{"formula": "ZnPb3S2Se2", "sg": "R3m", "case": "with the lattice vectors of Pb3CdS2Se2", "xc": "DFT (r2SCAN)", "remark": "without LO-TO splitting", "maximum zone-center phonon frequency (no LO-TO splitting) [cm^-1]": 233}
{"formula": "WPtSrO6", "sg": "P312", "xc": "PET-OMat-S (machine-learned potential)", "lowest q = 0 optical phonon frequency ν_opt (minus sign if imaginary) [cm^-1]": 110.8}
{"formula": "NaYO2", "sg": "R-3m", "case": "with the lattice vectors of YCuO2", "xc": "SCAN+rVV10", "computed VBM–CBM gap [eV]": 2.14}
{"formula": "Ga4P2AsSb", "sg": "P3m1", "case": "+1% uniaxial strain along [1-100]", "xc": "SG4", "lowest q = 0 optical phonon frequency ν_opt (minus sign if imaginary) [cm^-1]": 37.83}
{"formula": "K2MgGeSe4", "sg": "I-42m", "xc": "DFT (r2SCAN)", "V/N [Å³ per atom]": 27.2}
{"formula": "AuCs2Br", "sg": "R-3m", "xc": "SevenNet-0 (machine-learned potential)", "remark": "without LO-TO splitting", "maximum zone-center phonon frequency (no LO-TO splitting) [cm^-1]": 59}
{"formula": "CuGeSb", "sg": "P213", "xc": "DFT (PBEsol)", "V/N [Å³ per atom]": 19.0}
{"formula": "Al4Co", "sg": "I4/m", "xc": "DFT (PBEsol)", "elastic stiffness coefficient c33 [GPa]": 199.1, "elastic stiffness coefficient c44 [GPa]": 30.01, "polycrystalline Poisson's ratio ν (Hill average)": 0.343, "aggregate compressional wave velocity VP [km s⁻¹]": 6.696, "transverse acoustic velocity vT in polycrystalline form [km s⁻¹]": 3.275, "Debye temperature from elastic constants [K]": 455.6}
{"formula": "AgScSrS3", "sg": "Cmcm", "xc": "DFT (r2SCAN)", "remark": "without LO-TO splitting", "maximum zone-center phonon frequency (no LO-TO splitting) [cm^-1]": 316}
{"formula": "SnCdCuAgSeS3", "sg": "P1", "case": "+1.5% (010) biaxial strain", "xc": "PET-MAD-S 1.6 (machine-learned potential)", "E_strain [meV per atom]": 2.008, "average in-plane normal stress (+ tensile, − compressive) [GPa]": 0.942}
{"formula": "Cu2ZnSnSeTe3", "sg": "Cm", "case": "+3% biaxial strain in the (001) plane", "xc": "DFT (r2SCAN)", "V/N [Å³ per atom]": 27.8}
{"formula": "ZnCa2H3O3F3", "sg": "Cm", "xc": "hybrid DFT (HSE06)", "computed VBM–CBM gap [eV]": 6.13}
{"formula": "MoPt2", "sg": "I4/mmm", "xc": "DFT (PBEsol)", "lowest q = 0 optical phonon frequency ν_opt (minus sign if imaginary) [cm^-1]": 85.33}
{"formula": "Cu2Ag2Al", "sg": "I4/mmm", "xc": "PET-MAD-S 1.6 (machine-learned potential)", "Hill-averaged shear modulus GH [GPa]": 40.73, "aggregate Young's modulus Y (VRH) [GPa]": 108.5, "elastic stiffness coefficient c11 [GPa]": 150.2, "elastic stiffness coefficient c12 [GPa]": 81.15, "elastic stiffness coefficient c13 [GPa]": 98.83, "elastic stiffness coefficient c33 [GPa]": 113.2}
{"formula": "PbMg2SiSb4", "sg": "I-4", "case": "+1.6% (001) biaxial strain", "xc": "PET-MAD-S 1.6+D3(BJ) (machine-learned potential)", "remark": "without LO-TO splitting", "maximum zone-center phonon frequency (no LO-TO splitting) [cm^-1]": 329}
{"formula": "AlPt5P", "sg": "P4/mmm", "experiment": "a = 3.898, c = 6.806 Å (tetragonal 1-5-1 layered structure, 300 K, synchrotron powder XRD)", "xc": "DFT (r2SCAN)", "a-axis length [Å]": 3.915, "c lattice constant [Å]": 6.828, "ρ [g cm⁻³]": 16.40, "mean distance to the closest neighbouring atom [Å]": 2.532}
{"formula": "Ni2Mo", "sg": "P6/mmm", "xc": "hybrid DFT (HSE06)", "N(E) within ~0.2 eV of EF [states/eV per atom]": 0.511, "Fermi velocity averaged over the Fermi surface [10⁵ m/s]": 6.941}
{"formula": "ordered Ba0.8Ca0.2Te", "sg": "I4/mmm", "case": "+0.8% (110) biaxial strain", "xc": "PBE0", "remark": "without LO-TO splitting", "maximum zone-center phonon frequency (no LO-TO splitting) [cm^-1]": 160}
{"formula": "Au2SnGeTe4", "sg": "Fmm2", "xc": "PBEsol+D3(BJ)", "N(E) within ~0.2 eV of EF [states/eV per atom]": 0.195}
{"formula": "ilmenite-type zinc metastannate", "case": "+3.6% axial strain in the [0001] direction", "xc": "hybrid DFT (HSE06)", "lowest q = 0 optical phonon frequency ν_opt (minus sign if imaginary) [cm^-1]": 101.5}
{"formula": "Al3GaN2Sb2", "sg": "P3m1", "xc": "DFT (r2SCAN)", "ρ [g cm⁻³]": 4.783, "mean distance to the closest neighbouring atom [Å]": 2.233, "a-axis length [Å]": 3.118, "c lattice constant [Å]": 17.41, "mean distance d_avg of the 4 nearest atoms from the Sb site [Å]": 3.030}
{"formula": "In3ZrHf2Mg6", "sg": "C2/m", "case": "P = 2 GPa", "xc": "r²SCAN+rVV10", "N(E) within ~0.4 eV of EF [states/eV per atom]": 0.402}
{"formula": "AgCa", "sg": "Cmcm", "experiment": "volume = 27.05 Å³/atom (diffraction)", "xc": "DFT (r2SCAN)", "V/N [Å³ per atom]": 26.8}
{"formula": "Tl2H2I3Br", "sg": "Fmm2", "case": "+0.5% biaxial strain in the (001) plane", "xc": "SCAN+rVV10", "E_strain [meV per atom]": 0.112, "average in-plane normal stress (+ tensile, − compressive) [GPa]": 0.172}